- Ta3NbN5 (space group Cm): r²SCAN lattice constant a 9.715 Å, b-axis lattice constant 4.275 Å, unit-cell edge length c 6.856 Å, mass density 11.59 g cm⁻³, average nearest-neighbor distance 2.107 Å, conventional-cell β 134.7 °
- PdIn (space group Pm-3m), -3% biaxial strain in the (111) plane: r²SCAN lattice constant a 3.247 Å, mass density 10.76 g cm⁻³, average nearest-neighbor distance 2.770 Å, distance from indium to the closest atom in its first coordination shell 2.770 Å, maximum first-shell In–neighbour separation r_max 2.936 Å, strain perpendicular to the (111) plane 3.615 % [experiment: unstrained PdIn (B2, Pm-3m): a = 3.25 Å]
- CuWO3F2 (space group P21/m), at 16 GPa: r²SCAN lattice constant a 3.617 Å, b-axis lattice constant 9.059 Å, unit-cell edge length c 5.021 Å, mass density 7.139 g cm⁻³, average nearest-neighbor distance 1.836 Å, distance from oxygen to the closest atom in its first coordination shell 1.751 Å [experiment: CuWO3F2 (P21/m): a = 5.223, b = 9.599, c = 3.67 Å (cell quoted from ICSD 60759, on the paper's own axes)]
- W2Mo2CrN5 (space group P3m1): r²SCAN lattice constant a 2.842 Å, unit-cell edge length c 14.03 Å, mass density 11.54 g cm⁻³, average nearest-neighbor distance 2.138 Å, distance from nitrogen to the closest atom in its first coordination shell 2.065 Å, maximum first-shell N–neighbour separation r_max 2.228 Å